Computed values

[GW (G0W0 from PBEsol)] PbCl2 in P63mc, hexagonal: calculated minimum vertical band gap = 4.416 eV [expt.: PbCl2 (orthorhombic, Pnma): band gap = 4.86 eV (5 K, from n=1 and n=2 excitons, assumed hydrogenic, exciton series)]
[r2SCAN+rVV10] CdI2-type SnSe2, under biaxial strain of +3% in the (0001) plane: lowest ω_opt(Γ) (< 0 if imaginary) = 125.1 cm⁻¹
[MACE-MPA-0 (machine-learned potential)] cubic ZrN, under biaxial strain of -3% in the (001) plane: ΔE vs. the undeformed cell = 42.89 meV/atom, direction-averaged in-plane stress σ_ip (positive for tension) = -20.51 GPa
[GW (G0W0 from PBEsol)] Y2ScAlO6 in P-6m2, hexagonal, under biaxial strain of +1% in the (0001) plane: calculated E_gap = 5.6 eV
[PBEsol] CuRh2Se4 in Fd-3m, cubic, under biaxial strain of -1% in the (110) plane: volume = 19 Å3/atom
[r2SCAN+rVV10] GeBi2Te4 in R3m, rhombohedral, under biaxial strain of +3% in the (0001) plane: volume = 33 Å3/atom [expt.: unstrained GeBi2Te4 (R-3m): volume = 29.61 Å³/atom (diffraction)]
[LDA] Mn3Pt in P63/mmc, hexagonal, +4.5% uniaxial deformation along [1-100], cell otherwise fixed: ⟨d_NN⟩ = 2.395 Å, minimum first-shell distance around Mn = 2.334 Å, largest Mn–ligand distance in the first coordination shell = 2.945 Å
[PBEsol] Al2TaNbO8 in Cm (remark: without LO-TO splitting): highest Γ-point phonon frequency = 935 cm⁻¹
[PBEsol] ScInAlN3 in P3m1, trigonal: electron band mass = 0.52 mₑ
[PET-OMat-S (machine-learned potential)] 3R-AgNiO2: volume = 12 Å3/atom [expt.: volume = 11.45 Å³/atom (diffraction)]
[PBE] antiperovskite MgCCo3 in Pm-3m, no spin: lattice constant a = 3.768 Å, theoretical density = 6.616 g/cc, ⟨d_NN⟩ = 2.040 Å [expt.: MgCCo3 (Pm-3m): a = 3.802 Å (powder X-ray diffraction)]
[HSE06@PBE] W4S3Se5 in P3m1, trigonal, P3m1 site ordering, fraction of unlike pairs = 10%: calculated E_gap = 1.2 eV
[PBE] Mg2SnBr6, sheet: formation energy per atom = -1.4 eV/atom
[MACE-MPA-0 (machine-learned potential)] Ba2ZrPbO6 in P4/mmm, tetragonal: elastic tensor component C44 = 60.08 GPa
[r2SCAN] Hf3SnO8 in P-4m2, tetragonal, at p = 6 GPa: hole effective mass (harmonic mean over directions) = 1.544 mₑ
[PBE] MgSnO3 in I4/mcm, tetragonal: formation energy per atom = -1.7 eV/atom